First-principles data

NaCd2GaSe4 [I-4] was studied in r²SCAN, where its conduction-band effective mass equals 0.15 mₑ.
Te [R-3] was studied in TASK, where its computed E_g equals 1.5 eV. When Te (hexagonal, P3121) is measured, the band gap is 0.34 eV.
Within r²SCAN, chalcopyrite AgAlS2 [I-42d] (at 1 GPa) is found to have a lattice constant a of 5.708 angstrom, a cell length c of 10.28 angstrom, a mass density of 3.945 g/cm3, a mean NN distance of 2.326 angstrom, a min. Al–1NN distance of 2.251 angstrom and a d_max from Al to its first coordination shell of 2.251 angstrom. When AgAlS2 (chalcopyrite, I-42d) at ambient pressure is measured, a = 5.707, c = 10.28 Å (298 K) and the density is 3.93 g/cm³ (298 K).
Within PBEsol, InGaAlSb3 [Cmc2_1] (remark: doubtful: the gap is so narrow that the bands may be inverted) is found to have a reciprocal of the direction-averaged inverse hole effective mass of 0.059 mₑ.
Within r²SCAN, cesium hexafluorostannate [P-3m1] (remark: doubtful: two programs disagree under PBEsol; without LO-TO splitting) is found to have a highest-frequency Γ mode without LO–TO splitting of 556 cm^-1.
Within GW (G₀W₀@PBEsol), SrCaTi2SnO8 [Cm] is found to have a computed E_g of 5.2 eV.
P2SSe2 [R-3m] (on the lattice of As2SSe2) was studied in optB86b-vdW, where its electronic density of states near the Fermi level (within about 0.2 eV) equals 0.091 states/eV per atom.
MgZn4Se4Te [Cm] was studied in PBEsol, where its bulk elastic modulus equals 58 GPa.
Within EV93, Ruddlesden-Popper Ba2ZrO4 [I4/mmm] (-3% biaxial strain in the (001) plane) is found to have a computed E_g of 3.6 eV.
Cu2Tl2STe3 [C2] was studied in r²SCAN, where its formation energy from the elements equals -0.2 eV per atom.
AgAcPH [P4/nmm] (+1.2% shear strain between [100] and [001]) was studied in r²SCAN (remark: without LO-TO splitting), where its highest-frequency Γ mode without LO–TO splitting equals 917 cm^-1.
Within GFN1-xTB (tight binding), SnBi2Se2Te2 [R3m] (+0.8% biaxial strain in the (0001) plane) (remark: without LO-TO splitting) is found to have a highest-frequency Γ mode without LO–TO splitting of 200 cm^-1.
Within HSE06, AuAlS2 [R-3m] (+2% biaxial strain in the (0001) plane) is found to have a computed E_g of 2.6 eV.
YCo2P2 [I4/mmm] was studied in PBEsol+DMFT, where its largest long-lived d-shell local moment in the paramagnetic state equals 0.365 Bohr magnetons, its largest instantaneous d-shell moment m_inst equals 1.382 Bohr magnetons and its quasiparticle mass enhancement factor m*/m_b equals 1.668.
Within PET-OMat-S (machine-learned potential), CoNiZn2 [P4/mmm] is found to have a formation energy from the elements of -0.1 eV per atom.
Within r²SCAN, CaCu3 [R-3m] is found to have a phonon-limited basal-plane resistivity at 300 K of 6.691 μΩ·cm, a phonon-limited resistivity along the c axis at 300 K of 29.98 μΩ·cm, an electron-phonon coupling constant λ of 0.337 and an electronic mean free path at T = 300 K of 12.60 nm.
Within LDA, ordered Cs0.25Rb0.75O [C2] is found to have an energy of mixing ΔE_mix (reference states: CsO and RbO, both in space group Cmce) of -1.230 meV/atom.
Within PBEsol, CaAg5 [P6/mmm] is found to have a min. optical phonon freq. at Γ (imag. as negative) of 36.52 cm^-1, a phonon-limited basal-plane resistivity at 300 K of 7.761 μΩ·cm, a phonon-limited resistivity along the c axis at 300 K of 4.091 μΩ·cm, an electron-phonon coupling constant λ of 0.257 and an electronic mean free path at T = 300 K of 18.53 nm.
Within r²SCAN, Ti2TaAu [Ama2] is found to have an electron-phonon coupling constant λ of 0.434 and an electronic mean free path at T = 300 K of 3.999 nm.
Within r²SCAN, Ge5Se6 [C2/m] is found to have a formation energy from the elements of -0.1 eV per atom.
Within SevenNet-0 (machine-learned potential), ScBi3As4O16 [P2] is found to have a volume of 13 Å³/atom.
Within WC, MoCd4 [Im-3m] is found to have a volume of 26 Å³/atom.
LiVTe2 [P6_3/mmc] (-1% biaxial strain in the (0001) plane) was studied in HSE06, where its computed direct band gap equals 0.719 eV, its ΔE vs. the undeformed cell equals 1.768 meV/atom and its average in-plane stress (tensile positive) equals -1.345 GPa.
KMgCuS2 [P2/c] was studied in HSE06 (remark: without LO-TO splitting), where its highest-frequency Γ mode without LO–TO splitting equals 407 cm^-1.
β-MoGe2 [I4/mmm] (-1.2% uniaxial strain along [100]) was studied in MS-PBEl, where its electronic density of states near the Fermi level (within about 0.2 eV) equals 0.192 states/eV per atom, its mean magnitude of the group velocity on the Fermi surface equals 4.081 10⁵ m/s, its ΔE vs. the undeformed cell equals 2.085 meV/atom and its uniaxial stress (+ tensile, − compressive) equals -3.512 GPa.
Within r²SCAN, Cu2InAlO4 [C2/m] is found to have a min. optical phonon freq. at Γ (imag. as negative) of 104.9 cm^-1, a lattice thermal conductivity at 300 K, averaged over x, y and z of 19.36 W/mK and a mean κ_lat of the monoisotopic crystal at T = 300 K of 19.54 W/mK.
Within HSE06, Al2GaAsP2 [I-4m2] is found to have a volume of 21 Å³/atom.
TiPtCu2 [P4/mmm] (on the lattice of HfPtCu2) was studied in PBEsol, where its electronic density of states near the Fermi level (within about 0.2 eV) equals 1.268 states/eV per atom, its mean magnitude of the group velocity on the Fermi surface equals 2.428 10⁵ m/s, its near-E_F spin polarization equals 12.39 % and its highest spin moment of any atom equals 0.488 Bohr magnetons.
β-tellurium trioxide was studied in r²SCAN, where its computed E_g equals 2.0 eV. Experiment gives it an optical gap of 3.1 eV (at an unstated temperature, by diffuse reflectance).
Zr2AuAg [I4/mmm] (on the lattice of Zr2AuZn) was studied in HSE06, where its computed E_g equals 0.0 eV.
LiSr2NTe [P4/mmm] was studied in HSE06 (remark: doubtful: it includes the strain energy of another functional's geometry), where its formation energy from the elements equals -1.1 eV per atom.
InAl5N4Sb2 [R3] was studied in r²SCAN, where its electronic density of states near the Fermi level (within about 0.4 eV) equals 0.053 states/eV per atom.